DFT results

We ran r2SCAN meta-GGA on the (116) AlIr3Mn4 surface [I-4m2, No. 119] and found that its γ_surf is 2.11 J m-2. When AsLi2S4Sc3 [R-3m, No. 166] is calculated with r2SCAN meta-GGA, the bulk modulus K is 62 GPa. We ran r2SCAN meta-GGA on LiMn7Se8 [Fm-3m, No. 225] and found that its atomic volume is 19.7 Å³/atom. We ran r2SCAN+U on CrO4Ti [Pna21, No. 33] and found that its bulk modulus K is 229 GPa. In experiments on ThSi (B27, Pnma), the density is 9.03 g/cm³ (calculated from lattice constants, X-ray). We ran r2SCAN meta-GGA on thorium monosilicide [Cmcm, No. 63] and found that its ρ is 8.84 g/cm³, its signed distance to the hull of all other phases (positive above) is 15 meV atom⁻¹, its cohesive energy (E_coh) is 6.01 eV atom⁻¹ and its DOS at E_F is 0.57 per eV per atom. Experimentally, CuC (face-centered tetragonal, CaC2-like) has a density of 4.62 g/cm³ (pycnometry). We ran r2SCAN+rVV10 on CuC [P6/mmm] and found that its ρ is 5.37 g/cm³, its signed distance to the hull of all other phases (positive above) is 315 meV atom⁻¹, its cohesive energy (E_coh) is 5.61 eV atom⁻¹ and its DOS at E_F is 0.18 per eV per atom. When Li2SrIn2Ge2 [R-3m] is calculated with r2SCAN meta-GGA, the ρ is 5.11 g/cm³, the signed distance to the hull of all other phases (positive above) is 14 meV atom⁻¹, the cohesive energy (E_coh) is 2.97 eV atom⁻¹ and the DOS at E_F is 0.10 per eV per atom. We ran r2SCAN meta-GGA on Pd6Si [Cmcm] and found that its formation energy from the elements is -0.31 eV atom⁻¹. In experiments on BaMn2O3 (Immm), the volume is 14.23 Å³/atom (diffraction). We ran r2SCAN meta-GGA on BaMn2O3 [Fdd2, No. 43] and found that its atomic volume is 15.3 Å³/atom. We ran r2SCAN meta-GGA on L12 CoNi3 [Pm-3m, No. 221] and found that its ρ is 9.20 g/cm³, its signed distance to the hull of all other phases (positive above) is 26 meV atom⁻¹, its cohesive energy (E_coh) is 4.66 eV atom⁻¹ and its DOS at E_F is 1.11 per eV per atom. We ran r2SCAN+U on Co2MnO3 [Cmc21] and found that its formation energy from the elements is -1.47 eV atom⁻¹. When Hf5Ti2B2 [Pmn21] is calculated with r2SCAN meta-GGA, the formation energy from the elements is -0.35 eV atom⁻¹. We ran r2SCAN+U on CaFeRuO4 [P21/c] and found that its calculated minimum direct band gap is 0.62 eV. When ZrNbO4 [C2/m] is calculated with r2SCAN meta-GGA, the ρ is 5.77 g/cm³ and the cohesive energy (E_coh) is 7.07 eV atom⁻¹. When MgVBe2 [P2/m] is calculated with r2SCAN meta-GGA, the atomic volume is 13.1 Å³/atom. We ran r2SCAN+rVV10 on O6RuY2 [C2/c, No. 15] and found that its ρ is 5.52 g/cm³, its signed distance to the hull of all other phases (positive above) is 21 meV atom⁻¹ and its cohesive energy (E_coh) is 6.27 eV atom⁻¹. When the (11-20) scandium carbodiimide surface [R-3c, No. 167] is calculated with r2SCAN meta-GGA, the γ_surf is 0.67 J m-2. We ran r2SCAN meta-GGA on Au2GeMoO6 [P3, No. 143] (remark: the magnetic order is undecided) and found that its maximum on-site magnetic moment is 0.47 μB, its magnetic polarization J is 0.00 T, its absolute DOS spin polarization at E_F is 54 % and its lowest energy among non-FM spin configurations, referenced to FM is 0.0 meV per magnetic atom. When Cu3O2 [I41/amd, No. 141] is calculated with r2SCAN+U, the maximum on-site magnetic moment is 0.59 μB, the magnetic polarization J is 0.00 T and the lowest energy among non-FM spin configurations, referenced to FM is -50 meV per magnetic atom. When dysprosium orthoferrite [R3c, No. 161] is calculated with r2SCAN meta-GGA (remark: 4f moments left out), the net spin moment is 0.00 μ_B/atom. When CrCuO4Ti [Cm, No. 8] is calculated with r2SCAN+U (remark: the magnetic order is undecided), the maximum on-site magnetic moment is 2.43 μB, the magnetic polarization J is 0.00 T and the lowest energy among non-FM spin configurations, referenced to FM is -19 meV per magnetic atom. We ran r2SCAN meta-GGA on BeYZn4 [P-6m2, No. 187] and found that its bulk modulus K is 96 GPa. When AuOSb [P-1, No. 2] is calculated with r2SCAN+rVV10, the formation energy from the elements is -0.74 eV atom⁻¹. When CaFe8O16Zn3 [I-42d, No. 122] is calculated with r2SCAN+U, the formation energy from the elements is -1.80 eV atom⁻¹. We ran r2SCAN meta-GGA on BeGa2N4Si [C2221, No. 20] and found that its ρ is 4.76 g/cm³, its signed distance to the hull of all other phases (positive above) is 69 meV atom⁻¹ and its cohesive energy (E_coh) is 5.12 eV atom⁻¹. We ran r2SCAN meta-GGA on the (111) surface of LiFe4N4 [P-43m] and found that its γ_surf is 0.75 J m-2. We ran r2SCAN meta-GGA on the (111) surface of FeIr5 [Cmmm] and found that its γ_surf is 2.78 J m-2. Measurements on BaS4Y2 (CaFe2O4 type, Pnma) find a density of 4.03 g/cm³ (X-ray density). We ran r2SCAN+rVV10 on BaS4Y2 [P-4m2, No. 115] and found that its ρ is 4.45 g/cm³, its signed distance to the hull of all other phases (positive above) is 142 meV atom⁻¹ and its cohesive energy (E_coh) is 5.69 eV atom⁻¹. We ran r2SCAN+rVV10 on BiTa3 [Pm-3n, No. 223] and found that its atomic volume is 18.9 Å³/atom. When CaNb2S6 [P-62m, No. 189] is calculated with r2SCAN meta-GGA, the atomic volume is 23.5 Å³/atom. We ran HSE06 hybrid DFT on Mn3N4W [P-43m, No. 215] and found that its calculated band gap is 2.04 eV. We ran r2SCAN+U on AsNiO3 [R-3, No. 148] and found that its formation energy from the elements is -1.12 eV atom⁻¹.